ordered Cd<sub>0.5</sub>Zn<sub>0.5</sub>In<sub>2</sub>O<sub>4</sub> (R3m) by PBEsol -> lowest optical phonon at the zone centre (negative if imaginary) 77.47 cm⁻¹, mean lattice thermal conductivity at 300 K 8.268 W/(m K), lattice thermal conductivity across the c axis at 300 K 8.841 W/(m K), lattice thermal conductivity along the c axis at 300 K 7.124 W/(m K), mean lattice thermal conductivity at 300 K with a single isotope of each element 8.303 W/(m K)
VNi5 (Cmmm) by HSE06 -> energy of formation 0.0 eV/atom
chalcopyrite ZnSiAs2 (I-42d), at 1.5 GPa by PBEsol -> lowest optical phonon at the zone centre (negative if imaginary) 67.95 cm⁻¹, mean lattice thermal conductivity at 300 K 20.51 W/(m K), lattice thermal conductivity across the c axis at 300 K 20.86 W/(m K), lattice thermal conductivity along the c axis at 300 K 19.80 W/(m K), mean lattice thermal conductivity at 300 K with a single isotope of each element 21.18 W/(m K); vs expt.: ZnSiAs2 (I-42d) at ambient pressure: thermal conductivity = 14 W/(m K) (300 K), thermal conductivity = 14 W/(m K) (298 K)
ordered In<sub>0.25</sub>Ga<sub>0.5</sub>Al<sub>0.25</sub>As (R3m), lattice parameters set to InGa<sub>2</sub>AlP<sub>4</sub> values by r2SCAN (remark: without LO-TO splitting) -> top optical phonon 420 cm-1